Computed values

LaMnNP (P4/nmm), no spin; PBEsol; average DOS within approximately ±0.4 eV of the Fermi level 0.630 states/eV per atom; total energy relative to the ferromagnetically initialized calculation 32.53 meV per Mn atom
Hg1 Pb1 Se2 (C2/m); PBEsol; volume 25.5 Å3/atom
Mg4 Sn3 (Immm), at 1 GPa; TM; calculated band-gap energy 0.00 eV
As1 Au1 Sr1 (P-6m2), at 1 GPa; r2SCAN; volume change -1.623 %
Ba2 Cu2 Hf1 S5 (C2/m); PET-MAD-S 1.6 (machine-learned potential); Hill-averaged shear modulus GH 30.83 GPa; Young's modulus (Voigt–Reuss–Hill average) 78.49 GPa; Poisson's ratio (Voigt–Reuss–Hill average) 0.273; polycrystalline P-wave velocity 4.225 km/s; transverse sound velocity vt of the polycrystalline aggregate 2.361 km/s; Debye temperature ΘD from the average sound velocity 278.3 K
Al1 Cd3 Pt4 (I4/mmm); LDA; calculated band-gap energy 0.00 eV
Al3 Nb2 Ni1 (R-3m); PBEsol; lowest zone-centre optic mode frequency (negative when imaginary) 127.8 cm^-1
Mg1 S4 Te1 Zn4 (Imm2); HSE06; ρ 4.058 g cm⁻³; avg. NN distance rNN 2.403 Å; lattice constant a 3.960 Å; length of lattice vector b 3.986 Å; c lattice constant 28.09 Å; Mg-site bond length averaged over the 4 nearest neighbours 2.581 Å
Sr2CdSeO6 (Fm-3m); BEEF-vdW; Hill-averaged shear modulus GH 49.31 GPa; Young's modulus (Voigt–Reuss–Hill average) 129.0 GPa; elastic constant C11 207.5 GPa; elastic constant C12 64.69 GPa; elastic constant C44 38.34 GPa; Poisson's ratio (Voigt–Reuss–Hill average) 0.308
Hf3 Pt1 (Pm-3n); r2SCAN+rVV10; average DOS within approximately ±0.2 eV of the Fermi level 1.056 states/eV per atom
C5H3I2N (Fmm2), at 2 GPa; LDA; volume 13.4 Å3/atom [measured: C5H3I2N (Fmm2) at ambient pressure: volume 16.30 Å³/atom (148 K, diffraction)]
Cd1 Mg1 Se3 Zn1 (P63mc), at 6 GPa; HSE06; lattice constant a 4.056 Å; c lattice constant 20.05 Å; ρ 5.106 g cm⁻³; avg. NN distance rNN 2.462 Å
O2 W1 (Fm-3m); PET-MAD-S 1.6 (machine-learned potential); volume 9.6 Å3/atom [measured: O2 W1 (P21/c): volume 11.09 Å³/atom (diffraction)]
Fe1 Pd2 Se2 (Ibam), -2.4% uniaxial strain along [010], other dimensions held; HSE06; net spin moment 0.43 μB per atom
Mo1 Rh4 Ti5 (P4/mmm); HSE06; volume 14.8 Å3/atom
O4 Pb2 Zr1 (I4/mmm), at 12 GPa; LDA; calculated direct band gap 1.773 eV